crystal  space group  system  theory  atomic volume [Å^3/atom]  measured
Mg2Na2GeSe  Pmm2  -  PBEsol  27  -
magnesium bismuth titanium oxide (MgBi2TiO6)  R-3  -  MACE-MPA-0 (machine-learned potential)  13  -
Sb3B5N8  P3m1  -  r²SCAN+D3(BJ)  12  -
gallium vanadium nitride (Ga3V3N8)  P-6  +1% biaxial strain in the (0001) plane  PET-OMAD-S (machine-learned potential)  13  -
copper bismuth sulfide (CuBiS2)  P3m1  -  PET-MAD-S 1.6 (machine-learned potential)  23  CuBiS2 (Pnma): volume 21.81 Å³/atom (diffraction)
Al2AsP  R3m  -  PBEsol+D3(BJ)  21  -
SnGe2S3  Immm  -  WC  21  -
Al2Pb  P-3m1  -  LAK  23  -
MnFeCo3Ni3 intermetallic  P4mm  -  SevenNet-l3i5 (machine-learned potential)  11  -
Ca2SnPBr3  P4/mmm  +0.75% uniaxial strain along [100]  SevenNet-l3i5 (machine-learned potential)  30  -
MgPbSSe  R3m  -  PET-OMAD-S (machine-learned potential)  29  -
LiIn3 intermetallic  Pm-3m  -  PBEsol  22  -